We ran PET-MAD-S 1.6 (machine-learned potential) on GeSi2 in Imma and found that its G_VRH is 50.99 GPa and its modulus of elasticity (Hill average) is 126.4 GPa.

As measured, Al (Fm-3m) has a shear modulus of 27 GPa (99.5% pure), a Young's modulus of 70 GPa (thin rod), a C11 of 112 GPa (single crystal, 293 K), a C12 of 60.41 GPa (single crystal, 300 K), a C44 of 28 GPa (fcc, single crystal, 300 K, literature measurements) and a Poisson's ratio of 0.33 (fcc). When aluminium is calculated with EAM (force field), the G_VRH is 32.23 GPa, the modulus of elasticity (Hill average) is 85.38 GPa, the C11 is 116.6 GPa, the C12 is 63.19 GPa, the C44 is 36.56 GPa and the VRH Poisson's ratio is 0.324.

We ran PET-MAD-S 1.6 (machine-learned potential) on InGaAlSb3 in P3m1 and found that its G_VRH is 24.33 GPa, its modulus of elasticity (Hill average) is 62.15 GPa, its C11 is 83.03 GPa, its C12 is 29.91 GPa, its C13 is 25.00 GPa and its C33 is 92.11 GPa.

When tetragonal SnSi₃ in P-4m2 is calculated with PBE, the G_VRH is 46.79 GPa, the modulus of elasticity (Hill average) is 114.8 GPa, the C11 is 139.6 GPa, the C12 is 23.80 GPa and the C13 is 46.36 GPa.

We ran PET-OMat-S (machine-learned potential) on rhombohedral AlGa₆P₃As₄ in R3m and found that its G_VRH is 42.00 GPa, its modulus of elasticity (Hill average) is 104.1 GPa, its C11 is 128.5 GPa, its C12 is 38.48 GPa, its C13 is 30.95 GPa and its C33 is 140.6 GPa.

We ran MACE-MPA-0 (machine-learned potential) on monoclinic ZnCd₂CaO₄ in Cm and found that its G_VRH is 20.06 GPa, its modulus of elasticity (Hill average) is 55.91 GPa, its highest phonon frequency at q = 0 for the cell used in the calculation is 468.4 1/cm and its configurational energy relative to the ordered Pm structure containing 46% unlike pairs is -5.500 meV/atom.

When CdGa2O4 in R3m is calculated with MACE-MPA-0 (machine-learned potential) (remark: doubtful: the cell is unstable against strain in DFT), the G_VRH is 37.18 GPa, the modulus of elasticity (Hill average) is 100.9 GPa, the C11 is 203.7 GPa, the C12 is 102.6 GPa, the C13 is 64.96 GPa and the C33 is 191.3 GPa.

When Ga5ScN6 in R3 is calculated with MACE-MPA-0 (machine-learned potential), the G_VRH is 84.25 GPa, the modulus of elasticity (Hill average) is 212.8 GPa, the C11 is 275.7 GPa, the C12 is 105.5 GPa, the C13 is 74.06 GPa and the C33 is 286.7 GPa.

When antifluorite dicalcium stannide is calculated with PBEsol, the G_VRH is 21.62 GPa, the modulus of elasticity (Hill average) is 53.28 GPa, the C11 is 67.01 GPa, the C12 is 16.22 GPa and the C44 is 19.42 GPa.

In experiments on PbS (Fm-3m), the shear modulus is 31.9 GPa (galena, single crystal, 298 K), the Young's modulus is 83.3 GPa (galena, isotropic mean value for mineral), the C11 is 124 GPa, the C12 is 29.8 GPa (cubic) and the C44 is 25 GPa (galena, single crystal, 298 K). We ran LDA on galena (PbS) in Fm-3m and found that its G_VRH is 36.16 GPa, its modulus of elasticity (Hill average) is 91.76 GPa, its C11 is 164.7 GPa, its C12 is 16.83 GPa and its C44 is 21.41 GPa.

When orthorhombic MnV₃ in Cmmm is calculated with PET-OMat-S (machine-learned potential), the G_VRH is 54.76 GPa, the modulus of elasticity (Hill average) is 150.0 GPa, the VRH Poisson's ratio is 0.369, the longitudinal sound speed in the polycrystalline material is 6.232 km s⁻¹, the aggregate shear-wave velocity V_S is 2.835 km s⁻¹ and the θ_D from the mean sound velocity is 408.3 K.

We ran PET-OMat-S+D3(BJ) (machine-learned potential) on monoclinic GaSb₃SeTe₅ in Pm and found that its G_VRH is 13.71 GPa, its modulus of elasticity (Hill average) is 36.17 GPa, its VRH Poisson's ratio is 0.319, its longitudinal sound speed in the polycrystalline material is 2.816 km s⁻¹, its aggregate shear-wave velocity V_S is 1.451 km s⁻¹ and its θ_D from the mean sound velocity is 156.8 K.

As measured, GeTe (R3m) has a shear modulus of 20 GPa (resonant ultrasound spectroscopy at room temperature) and a Young's modulus of 50.9 GPa (resonant ultrasound spectroscopy at room temperature). When cubic GeTe in Fm-3m is calculated with PBEsol, the G_VRH is 46.34 GPa, the modulus of elasticity (Hill average) is 109.2 GPa, the C11 is 175.7 GPa, the C12 is -3.14 GPa and the C44 is 28.87 GPa.

We ran SevenNet-0+D3(BJ) (machine-learned potential) on orthorhombic AlNa₃GeSe in Ima2 and found that its G_VRH is 8.56 GPa, its modulus of elasticity (Hill average) is 22.73 GPa, its VRH Poisson's ratio is 0.327, its longitudinal sound speed in the polycrystalline material is 3.431 km s⁻¹, its aggregate shear-wave velocity V_S is 1.740 km s⁻¹ and its θ_D from the mean sound velocity is 200.7 K.

When CaAg4As2 in R-3m is calculated with MACE-MPA-0 (machine-learned potential), the G_VRH is 19.27 GPa, the modulus of elasticity (Hill average) is 52.02 GPa, the C11 is 112.6 GPa, the C12 is 62.49 GPa, the C13 is 31.73 GPa and the C33 is 69.73 GPa.

When cubic trihafnium tetranitride in I-43d is calculated with PBEsol, the G_VRH is 22.77 GPa, the modulus of elasticity (Hill average) is 64.69 GPa, the C11 is 145.3 GPa, the C12 is 131.2 GPa and the C44 is 47.23 GPa.

When Ga5AlAs5Bi in P3m1 is calculated with PBEsol (remark: doubtful), the G_VRH is 24.41 GPa, the modulus of elasticity (Hill average) is 64.84 GPa, the C11 is 94.01 GPa, the C12 is 64.57 GPa, the C13 is 28.01 GPa and the C33 is 136.2 GPa.

We ran PET-OMat-S (machine-learned potential) on CuNiRh2F12 in P-1 and found that its G_VRH is 26.75 GPa and its modulus of elasticity (Hill average) is 64.81 GPa.

When orthorhombic ZrSbH₃ in Cmcm is calculated with PET-OMat-S (machine-learned potential), the G_VRH is 14.68 GPa and the modulus of elasticity (Hill average) is 41.33 GPa.

We ran MACE-MPA-0 (machine-learned potential) on cubic Zn₂Y in Fd-3m (on the lattice of HfZn2) and found that its G_VRH is 60.46 GPa, its modulus of elasticity (Hill average) is 161.1 GPa, its C11 is 240.3 GPa, its C12 is 120.7 GPa, its C44 is 60.90 GPa and its VRH Poisson's ratio is 0.333.

When trigonal Co₆NbHfTa₂Ge₂ in P3m1 is calculated with MACE-MPA-0 (machine-learned potential), the G_VRH is 86.58 GPa, the modulus of elasticity (Hill average) is 226.8 GPa, the C11 is 345.9 GPa, the C12 is 136.0 GPa, the C13 is 124.5 GPa and the C33 is 326.5 GPa.

When hexagonal CrGdGe₃ in P6₃/mmc is calculated with PET-OMat-S (machine-learned potential), the G_VRH is 44.56 GPa, the modulus of elasticity (Hill average) is 116.2 GPa, the C11 is 178.2 GPa, the C12 is 79.61 GPa, the C13 is 63.20 GPa and the C33 is 134.9 GPa.

We ran PBE on trigonal Ge₅Sn₇ in P3m1 (remark: doubtful) and found that its G_VRH is 24.82 GPa, its modulus of elasticity (Hill average) is 62.38 GPa, its C11 is 75.96 GPa, its C12 is 29.78 GPa, its VRH Poisson's ratio is 0.257 and its Vickers hardness H_V from an empirical formula is 3.747 GPa.

Measurements on Sn (I41/amd) find a Young's modulus of 55 GPa (298 K). Measurements on Sn (beta (white tin), I41/amd) find a Poisson's ratio of 0.33. Measurements on Sn (β (tetragonal), I41/amd) find a shear modulus of 20.6 GPa. We ran PET-OMAD-S (machine-learned potential) on simple cubic elemental tin and found that its G_VRH is 15.22 GPa, its modulus of elasticity (Hill average) is 41.41 GPa, its C11 is 120.1 GPa, its C12 is 14.26 GPa, its C44 is 4.25 GPa and its VRH Poisson's ratio is 0.361.

We ran SevenNet-0 (machine-learned potential) on tetragonal Li₂Na₂OI₂ in I4/mmm and found that its G_VRH is 9.94 GPa, its modulus of elasticity (Hill average) is 25.77 GPa, its C11 is 43.95 GPa, its C12 is 7.75 GPa, its C13 is 15.30 GPa and its C33 is 27.01 GPa.

When rhombohedral GeSi₄C₄Sn in R3m is calculated with SevenNet-0 (machine-learned potential), the G_VRH is 64.83 GPa, the modulus of elasticity (Hill average) is 169.6 GPa, the C11 is 248.0 GPa, the C12 is 97.90 GPa, the C13 is 94.69 GPa and the C33 is 255.0 GPa.

We ran PET-MAD-S 1.6 (machine-learned potential) on Pb2SnMg2S5 in R3m and found that its G_VRH is 34.12 GPa, its modulus of elasticity (Hill average) is 86.47 GPa, its C11 is 97.70 GPa, its C12 is 37.71 GPa, its C13 is 44.64 GPa and its C33 is 109.5 GPa.

We ran PET-OMAD-S (machine-learned potential) on Hf3NbN4 in R-3m and found that its G_VRH is 154.2 GPa, its modulus of elasticity (Hill average) is 384.3 GPa, its C11 is 445.2 GPa, its C12 is 131.9 GPa, its C13 is 180.2 GPa and its C33 is 397.9 GPa.

When hexagonal GaAuO₂ in P6₃/mmc is calculated with PET-OMAD-S (machine-learned potential), the G_VRH is 61.16 GPa, the modulus of elasticity (Hill average) is 163.5 GPa, the C11 is 244.5 GPa, the C12 is 96.56 GPa, the C13 is 108.6 GPa and the C33 is 436.6 GPa.

Measurements on Ge (Fd-3m) find a shear modulus of 54.5 GPa (isotropic aggregate from single-crystal data). Measurements on Ge (Fd-3m) at ambient pressure find a Young's modulus of 131.1 GPa (298 K) and a C12 of 48.23 GPa (single crystal, 298 K). Measurements on Ge (diamond, Fd-3m) at ambient pressure find a C11 of 129 GPa and a C44 of 67 GPa (single crystal). We ran r²SCAN+rVV10 on germanium (at 1.5 GPa) and found that its G_VRH is 56.06 GPa, its modulus of elasticity (Hill average) is 137.0 GPa, its C11 is 136.4 GPa, its C12 is 54.83 GPa and its C44 is 69.35 GPa.

When trigonal Ge₅Si in P-3m1 is calculated with PW91, the G_VRH is 45.42 GPa, the modulus of elasticity (Hill average) is 109.4 GPa, the C11 is 127.8 GPa, the C12 is 32.48 GPa, the C13 is 24.91 GPa and the C33 is 133.3 GPa.

When rhombohedral Ti₂ZrHfN₄ in R3m is calculated with PET-OMAD-S (machine-learned potential), the G_VRH is 148.1 GPa, the modulus of elasticity (Hill average) is 371.8 GPa, the C11 is 440.1 GPa, the C12 is 135.6 GPa, the C13 is 183.9 GPa and the C33 is 393.2 GPa.